Computed values

formula & space group & system & functional & remark & result & experiment \\
\hline
CuAu-I ordered In₀.₅Ga₀.₅As & - & temperature: 300 & HSE06 hybrid DFT & - & lattice thermal conductivity along c at 300 K by the Boltzmann equation in HSE06 19.73 W/(m K) & In0.5Ga0.5As (alloy, F-43m): thermal conductivity = 0.05 W/(cm K) (polycrystal, lattice part, minimum of the alloy series) \\
MoAlB MAB phase & No. 63 & - & r2SCAN meta-GGA & - & formation energy -0.5 eV per atom & formation enthalpy = -132 kJ/mol (layered orthorhombic MoAlB, ceramic, 298 K, thermal analysis and calorimetry with literature data for MoB and Al) \\
barium manganese titanium oxide Ba₄MnTiO₈ & No. 65 & - & harmonic phonons in HSE06 (as a correction to r2SCAN's, with PBEsol+U's Born charges) & - & mean phonon frequency by HSE06 284.8 cm⁻¹; zero-point energy by HSE06 53.0 meV per atom; lowest phonon among the waves that double the cell (negative if imaginary) by HSE06 23 cm⁻¹; highest phonon by HSE06 714 cm⁻¹ & - \\
L12 MnPd₃ (221) surface & - & - & r2SCAN meta-GGA & - & work function 4.6 eV & - \\
chalcopyrite CuGaS2 & I-42d & - & r2SCAN meta-GGA & - & electronic permittivity by r2SCAN 7.41 & electronic permittivity = 6.15 (chalcopyrite) \\
yttrium indium nitride YInN₂ & No. 51 & - & G0W0 with the Wannier-Mott model (from r2SCAN) & with the binding by the Wannier-Mott model & calculated optical gap by G0W0 and the Bethe-Salpeter equation 1.30 eV; energy of the lowest direct exciton by G0W0 and the Bethe-Salpeter equation 1.35 eV & - \\
sanmartinite (zinc tungstate) & - & - & r2SCANh & - & formation energy -2.1 eV per atom & formation enthalpy = -1231 kJ/mol (298 K, Kubaschewski's thermochemical tables) \\
Gd4Mo4O11 & Pbam & - & r2SCAN+U & - & density 7.65 g/cm³; energy above competing phases 112 meV/atom & - \\
silver gallium sulfide AgGa₅S₈ & No. 81 & - & HSE06 hybrid DFT & - & static dielectric constant 9 & - \\
Fe2Co2Al7 & C2/m & - & r2SCAN meta-GGA & - & volume 13 Å³ per atom & - \\
scandium hafnium oxide Sc₂HfO₅ & No. 63 & - & r2SCAN, of the electrons alone, at long wavelengths & - & birefringence 0.039; refractive index 1.970 & - \\
tin antimonide Sn₃Sb₄ & No. 166 & - & r2SCAN+rVV10 & - & bulk modulus 45 GPa & - \\
KSb₂Se₄ & No. 2 & - & AMSET without the carriers' screening of phonons (r2SCAN's bands fitted to HSE06's, with spin-orbit coupling) & - & share of polar phonons in the pure crystal's scattering of holes at 600 K 95 %; ratio of the best axis's peak power factor with holes at 600 K by AMSET to the worst axis's at that doping 4.4; peak power factor with holes at 600 K by AMSET along the best axis 8.5 μW/(cm K²); conductivity with 10¹⁹ holes per cm³ at 600 K by AMSET 9 S/cm; mobility with 10¹⁹ holes per cm³ at 600 K by AMSET 6 cm²/(V s) & - \\
MgSnAsP & I212121 & (012) surface & r2SCAN meta-GGA & - & surface energy 0.8 J/m² & - \\
ScRuB4 & Cmmm & - & Meep, on r2SCAN & - & wire-grid extinction ratio at 365 nm 32.5 dB; wire-grid transmittance at 365 nm 65 % & - \\
1T-hafnium ditelluride & - & - & rev-vdW-DF2 & - & formation energy -0.8 eV per atom & - \\
calcium cadmium oxide CaCdO₂ & No. 123 & - & r2SCAN meta-GGA & - & lattice thermal conductivity in its best direction at 300 K by the Boltzmann equation in r2SCAN 12.58 W/(m K); rise in the lattice thermal conductivity in r2SCAN at 300 K with one isotope of each element 1.3 % & - \\
Ti4WC5 & I4/m & - & r2SCAN, from the optical spectrum & - & plasma energy of the free electrons 4.81 eV & - \\
gallium sulfide GaS₂ & No. 2 & temperature: 300, bands: hse06, doping: 19 & r2SCAN's bands fitted to HSE06's (with spin-orbit coupling) & - & band gap of the bands used, in HSE06 with spin-orbit coupling, negative for an overlap 2.15 eV & - \\
thortveitite-type scandium disilicate & - & - & r2SCAN meta-GGA & - & lattice thermal conductivity in its best direction at 300 K by the Boltzmann equation in r2SCAN 10.33 W/(m K) & - \\
yttrium ruthenium oxide Y₃RuO₆ & No. 148 & - & Boltzmann equation in r2SCAN & - & share of the lattice thermal conductivity that is tunnelling between modes in r2SCAN at 300 K 6.22 %; mean width of the phonons, as a share of their frequency, in r2SCAN at 300 K 1.7 % & - \\
barium cadmium oxide BaCdO₂ & No. 62 & - & r2SCANh & - & calculated least direct gap 2.30 eV; density 6.96 g/cm³; energy above competing phases -23 meV/atom & - \\
1T-silicon ditelluride & - & - & r2SCAN+rVV10 & - & formation energy 0.0 eV per atom & - \\
Ni3Ti-type TiPd₃ & - & - & r2SCAN meta-GGA & - & volume 15 Å³ per atom & TiPd3 (Pm-3m): volume = 13.94 Å³/atom (diffraction) \\
CuC₄N₂H₄Cl₂ & No. 12 & - & r2SCAN+rVV10 & the magnetic order is undecided & magnetic moment 0.1 μB per atom & - \\
chalcopyrite CdSnP2 & I-42d & - & HSE06, on the structure from r2SCAN & - & electronic permittivity in HSE06 9.74 & electronic permittivity = 10 (chalcopyrite, 300 K, unpolarized, infrared) \\
terbium (011̄5) surface & No. 166 & - & r2SCAN+rVV10 & - & work function 3.1 eV & Tb (P63/mmc): work function = 3 eV (photoemission) \\
lithium tin nitride Li₂SnN₂ & No. 164 & bands: hse06, direction: fastest, kelvin: 300, field: 300, length: 50, alpha: 0.1 & ensemble Monte Carlo (on r2SCAN's valleys corrected by HSE06, with an input set by hand) & with an input chosen by hand & maximum drift velocity of electrons 2.43 10⁷ cm/s; field at which electrons reach 90% of their maximum velocity 160 kV/cm; field at the electrons' peak velocity 220 kV/cm; fall of the electrons' velocity between the field of its maximum and twice that field 31 %; drift velocity of electrons at 300 kV/cm 2.17 10⁷ cm/s; mean energy of electrons at 300 kV/cm 0.699 eV & - \\
Mn-Ga compound MnGa₃ & No. 136 & - & r2SCAN meta-GGA & - & shear modulus 58 GPa; Young's modulus 140 GPa & - \\
sodium copper telluride NaCu₂Te₂ & No. 164 & - & r2SCAN+rVV10 & - & density 5.84 g/cm³; energy above competing phases 9 meV/atom; cohesive energy 3.27 eV/atom; states at Fermi level 0.56 per eV per atom & - \\
scandium tellurate & No. 19 & - & Boltzmann equation in r2SCAN & - & share of the lattice thermal conductivity that is tunnelling between modes at 300 K by the Boltzmann equation in r2SCAN 8.32 %; ratio of the best direction's lattice thermal conductivity to the worst's at 300 K by the Boltzmann equation in r2SCAN 1.08; lattice thermal conductivity in r2SCAN at 300 K in the worst direction 6.02 W/(m K); mean width of the phonons, as a share of their frequency, at 300 K by the Boltzmann equation in r2SCAN 1.40 %; mean lattice thermal conductivity at 300 K by the Boltzmann equation in r2SCAN 6.26 W/(m K) & - \\
platinum tin telluride PtSnTe & No. 198 & - & strained cells' stresses (r2SCAN) & - & longitudinal modulus, as AMSET was given it 188 GPa & - \\